| Compound | Space group | System | Functional | Remark | Volume [Å³/atom] | experimental value |
|---|---|---|---|---|---|---|
| ordered Sb₂Se₁.₂₅S₀.₂₅Te₁.₅ | Cm, no. 8 | uniaxial strain ε = +1.5% along [100] | rev-vdW-DF2 | - | 29.8 | - |
| BiLuO₂ | R-3m, no. 166 | uniaxial strain ε = -0.75% along [0001] | r²SCAN | - | 17.6 | - |
| U2BiN2 | I4/mmm | +1.6% biaxial strain in the (001) plane | MACE-MPA-0 (machine-learned potential) | - | 19.3 | unstrained U2BiN2 (I4/mmm): volume = 19.37 Å³/atom (diffraction) |
| FeLaS₃ | Pnma, no. 62 | - | PBEsol | - | 18.6 | - |
| Ga₂ReTi₂ | P4/mbm, no. 127 | - | r²SCAN | - | 15.1 | - |
| VInSrF₆ | P312, no. 149 | - | r²SCAN | - | 18.3 | - |
| Cd₂CoMn | P4/mmm, no. 123 | - | r²SCAN | - | 16.5 | - |
| cesium cobalt trichloride | P6₃/mmc, no. 194 | - | MACE-MPA-0 (machine-learned potential) | - | 28.4 | volume = 27.09 Å³/atom (diffraction) |
| ordered Ba₀.₅Sr₀.₅ZrO₃ | Imm2, no. 44 | uniaxial strain ε = -1% along [100] | r²SCAN | - | 14.4 | - |
| Zr2Co2Ni | Immm | +0.8% biaxial strain in the (001) plane | PBEsol | - | 14.7 | - |
| ReVZr₂Ge₂ | P-4m2, no. 115 | - | r²SCAN | - | 17.0 | - |
| RhSbTe | Pmn2₁, no. 31 | - | MACE-MPA-0 (machine-learned potential) | - | 23.5 | - |
| ZnSiO3 | Ibam | -1% uniaxial strain along [001] | MS1 | - | 14.1 | unstrained ZnSiO3 (C2/c): volume = 11.05 Å³/atom (diffraction) |
| W₄C₃ | R-3m, no. 166 | - | HSE12+SOC | - | 11.2 | - |
| VErBa₃S₆ | R-3c, no. 167 | - | PBE | - | 25.6 | - |
| InOBr | Pmmn | - | rev-vdW-DF2 | - | 21.7 | - |
| rock-salt CaO | Fm-3m | - | PBEsol | - | 13.6 | volume = 13.95 Å³/atom (298 K, diffraction) |
| In₃MgCa₃Sr | R3m, no. 160 | ordering with R3m symmetry, 25% of pairs unlike | PBEsol | - | 28.9 | - |
| ordered In₀.₆Al₀.₄P₀.₂Sb₀.₈ | C2, no. 5 | - | MACE-MPA-0+D3(BJ) (machine-learned potential) | - | 29.9 | - |
| Sn₃AgNi₂Pd₆ | C2/m, no. 12 | - | PBEsol | - | 15.2 | - |
| Bi₂MnO₆ | P-31m, no. 162 | - | r²SCAN | doubtful: the cell's symmetry or starting geometry may have kept it from a lower structure | 12.5 | - |
| Zn8In | I4/mmm | - | r²SCAN | - | 15.6 | - |
| Zn₂RuTi₃ | I4/mmm, no. 139 | ordering with I4/mmm symmetry, 67% of pairs unlike | PBEsol | - | 14.6 | - |
| Rb2AgTlF6 | Fm-3m | - | MACE-MPA-0 (machine-learned potential) | - | 19.8 | - |
| C₅H₁₀N₂O₇P₂ | P-1, no. 2 | under 4 GPa | r2SCAN+D3(BJ) | - | 7.9 | C5H10N2O7P2 (P-1) at ambient pressure: volume = 9.14 Å³/atom (298 K, diffraction) |
| CdHg₂SeTe₂ | P3m1, no. 156 | - | PET-MAD-S 1.6 (machine-learned potential) | - | 33.4 | - |
| ordered Cd₀.₅Hg₀.₅S₀.₂₅Te₀.₇₅ | P3m1, no. 156 | (0001) plane strained biaxially by +0.5% | PBE0-1/3+SOC | - | 32.5 | - |
| Ti₃C₂As | P6₃/mmc, no. 194 | (10-10) plane strained biaxially by -1% | PBEsol | - | 11.8 | - |
| ordered In₀.₇₅Ga₀.₂₅Te₀.₂₅Se₀.₅S₀.₂₅ | P1, no. 1 | - | rev-vdW-DF2 | - | 29.5 | - |
| Al₄V₅ | I4/mmm, no. 139 | (110) plane strained biaxially by -1% | MACE-MPA-0 (machine-learned potential) | - | 14.0 | - |
| TiPd2Au4 | C2/m | - | PET-MAD-S 1.6 (machine-learned potential) | - | 16.4 | - |
| CdSn₅Te₆ | C2/m, no. 12 | - | PET-OMat-S (machine-learned potential) | - | 32.2 | - |